NaIn$_{2}$ (space group P6$_{3}$/mmc) by PBEsol => heat of formation -0.1 eV per atom
GaBP$_{2}$ (space group P3m1), under biaxial strain of +3.6% in the (0001) plane by PET-OMat-S (machine-learned potential) => energy relative to the unstrained structure 26.63 meV atom⁻¹, half-trace of the in-plane stress tensor (compression negative) 7.068 GPa
Be$_{4}$Te$_{3}$S (space group P-43m) by PET-OMAD-S (machine-learned potential) => direction-averaged lattice contribution to the thermal conductivity at 300 K 37.95 W/m·K, isotropic average of the lattice thermal conductivity tensor at 300 K in the absence of isotopic disorder 45.48 W/m·K
rock-salt RbF (space group Fm-3m) by GW (G0W0 from PBE) => theoretical minimum direct band gap 9.115 eV; vs experiment: band gap = 10.3 eV